Simulation summary

Compound & Symmetry & Case & Theory & Remark & Result & experiment \\
\hline
Ir4Ga3Al & P4/mmm & - & HSE & - & density of states within about 0.2 eV of the Fermi level 0.193 states/eV per atom & - \\
orthorhombic IrPt2 & Immm & - & HSE & - & density of states within about 0.2 eV of the Fermi level 1.049 states/eV per atom; mean Fermi velocity 4.770 10⁵ m/s & - \\
tetragonal KAg2SbSe4 & I-42m & - & MACE-MPA-0 (machine-learned potential) & without LO-TO splitting & top optical phonon 210 cm-1 & - \\
monoclinic ordered In0.25Ga0.75Sb0.25As0.75 & Pm & - & r²SCAN & - & energy of formation -0.36 eV/atom & - \\
tetragonal Ca3CuSn2 & P4/mmm & - & HSE & - & density of states within about 0.2 eV of the Fermi level 0.390 states/eV per atom & - \\
monoclinic Pd5In & P2/m & - & GGA-PBEsol & doubtful: it relaxed to a cell whose proportions differ from the given one's by over 8% & density of states within about 0.4 eV of the Fermi level 0.881 states/eV per atom & - \\
orthorhombic Ti3Al (trititanium aluminide) & Pmmn & - & HISS & - & theoretical band gap 0.00 eV & Ti3Al (P63/mmc): band gap = 0 eV (metallic, no gap) \\
rhombohedral SrLa2SnO6 & R-3 & -1.5% uniaxial strain parallel to [11-20] & GGA-PBEsol & - & static permittivity 19.3 & - \\
monoclinic BaSrAg2S2Se & Cm & external pressure of 3 GPa & r²SCAN & - & longest distance from Se to its first shell of neighbours 3.182 Å; change in volume -5.506 % & - \\
trigonal CsPbGaCl6 & P312 & - & HSE06+BSE & - & binding energy of the lowest direct exciton 1.342 eV; energy of the lowest bright exciton 3.388 eV; refractive index at 589 nm with excitons 1.915 & - \\
orthorhombic NbInPb & Cmcm & at the lattice parameters of NbInSn & PET-OMAD-S (machine-learned potential) & without LO-TO splitting & top optical phonon 205 cm-1 & - \\
rhombohedral potassium niobate & R3m & - & WC & - & volume 12.8 Å³/atom & KNbO3 (P4mm): volume = 12.98 Å³/atom (diffraction) \\